DFT results

| formula | symmetry | system | experiment | functional | calculated band gap [eV] |
|---|---|---|---|---|---|
| BaInO2F | Pmma | - | - | HSE06 | 3.80 |
| Cs2CoO3 | Cmcm | - | - | r2SCAN | 1.28 |
| Rb3TaSe4 | I-43m | - | - | PBE | 2.12 |
| Li4GeO4 | Cmcm | - | - | DD-RSH-CAM with spin-orbit coupling | 8.66 |
| BaIBr | P-62m | - | BaIBr (Pnma): band gap 5.58 eV (measured exciton peak) | HSE06 | 4.35 |
| Cs3Ca2H7 | I4/mmm | - | - | PBE | 3.01 |
| K2HgPdF6 | R-3 | - | - | r2SCAN | 1.17 |
| Tl2Pt3Se4 | P2/m | - | - | r²SCAN+rVV10 | 0.39 |
| NbP2O7 | P-1 | - | - | r2SCAN | 0.37 |
| CaFe4Au3O12 | Im-3 | - | - | r2SCAN | 0.00 |
| Mg2ZnP2 | P3m1 | start: r²SCAN | - | GW (G0W0@r²SCAN) | 1.90 |
| CrICl | C2/c | - | - | r²SCAN+U | 1.32 |